First-principles data

Q: What does DFT (LDA) give for v_Y[0] (site 2 of 2) in tetragonal ordered YSc2.5In0.5N4 (space group P4/mmm) (32-atom supercell)?
A: The calculated largest spacing between adjacent energy levels near the Fermi level is 0.624 eV and the calculated energy gap between occupied and unoccupied states is 0.000 eV.

Q: What does DD-RSH-CAM give for Se_S[0] (site 2 of 2) in orthorhombic ordered ZnS0.5Se0.375Te0.125 (space group Pmm2) (32-atom supercell)?
A: The calculated largest spacing between adjacent energy levels near the Fermi level is 2.356 eV and the calculated energy gap between occupied and unoccupied states is 2.356 eV.

Q: What does DFT-HSE06 give for Rh_Te (3-fold site) in rhombohedral GeAs2Te4 (space group R-3m) (sublattice concentration 1/16)?
A: The calculated largest spacing between adjacent energy levels near the Fermi level is 0.334 eV and the calculated energy gap between occupied and unoccupied states is 0.000 eV.

Task: estimate the DFT-r2SCAN result for Bi_Co in cubic Co4B6O13 (space group I-43m) (sublattice concentration 1/8) (remark: not the ground state; doubtful: the run may have ended in a false, metastable or unconverged electronic or spin state).
Answer: calculated largest spacing between adjacent energy levels near the Fermi level 1.172 eV and calculated energy gap between occupied and unoccupied states 0.000 eV

Q: What does DFT-HSE06 give for Hf_Zr in monoclinic K2SnZrSe4 (space group P2/m) (sublattice concentration 1/4)?
A: The calculated largest spacing between adjacent energy levels near the Fermi level is 0.403 eV and the calculated energy gap between occupied and unoccupied states is 0.403 eV.

Task: estimate the DFT-PBEsol result for Sc substituting for Zn in zinc-blende ZnS (space group F-43m) (1 in 27) (remark: doubtful: the moment doesn't fit the electron count, so bands are partly filled on this k-mesh).
Answer: calculated largest spacing between adjacent energy levels near the Fermi level 2.115 eV and calculated energy gap between occupied and unoccupied states 0.000 eV
Experiment gives ZnS (sphalerite, F-43m) a band gap of 3.8 eV (p-type).

Task: estimate the DFT-r2SCAN result for Sb_Te in orthorhombic Rb2Cu2HfTe4 (space group C222) (sublattice concentration 1/16).
Answer: calculated largest spacing between adjacent energy levels near the Fermi level 1.052 eV and calculated energy gap between occupied and unoccupied states 0.321 eV

Q: What does DFT-HSE06 give for S_O (site 4 of 5) in orthorhombic KNb3O8 (space group Cmcm) (S doping level: 6.25%)?
A: The calculated largest spacing between adjacent energy levels near the Fermi level is 2.873 eV and the calculated energy gap between occupied and unoccupied states is 2.873 eV.
In the lab, KNb3O8 (Cmcm) shows an optical gap of 3.7 eV (at an unstated temperature, on a powder).

Task: estimate the DFT-HSE06 result for H_i[0] in tetragonal CaBi2O6 (space group P42/mnm) (36-atom supercell).
Answer: calculated largest spacing between adjacent energy levels near the Fermi level 0.911 eV and calculated energy gap between occupied and unoccupied states 0.000 eV

Q: What does DFT-HSE06 give for He_i[0] in trigonal Ca6Sn2O (space group P-3m1) (27-atom supercell)?
A: The calculated largest spacing between adjacent energy levels near the Fermi level is 0.253 eV and the calculated energy gap between occupied and unoccupied states is 0.253 eV.

Task: estimate the DFT-HSE06 result for W_i[0] in monoclinic ordered W0.75Mo0.25S1.75Se0.25 (space group Pm) (24-atom supercell) (remark: doubtful: the cells may differ in a second way, such as a distortion that only some of them made, so their differences needn't come from the stated change).
Answer: calculated largest spacing between adjacent energy levels near the Fermi level 0.299 eV and calculated energy gap between occupied and unoccupied states 0.000 eV

Q: What does TM give for H_i[0] in cubic perovskite CsCdCl3 (35-atom supercell)?
A: The calculated largest spacing between adjacent energy levels near the Fermi level is 2.217 eV and the calculated energy gap between occupied and unoccupied states is 0.000 eV.
When undoped CsCdCl3 (P63/mmc) is measured, the optical gap is 4.75 eV (optical absorption).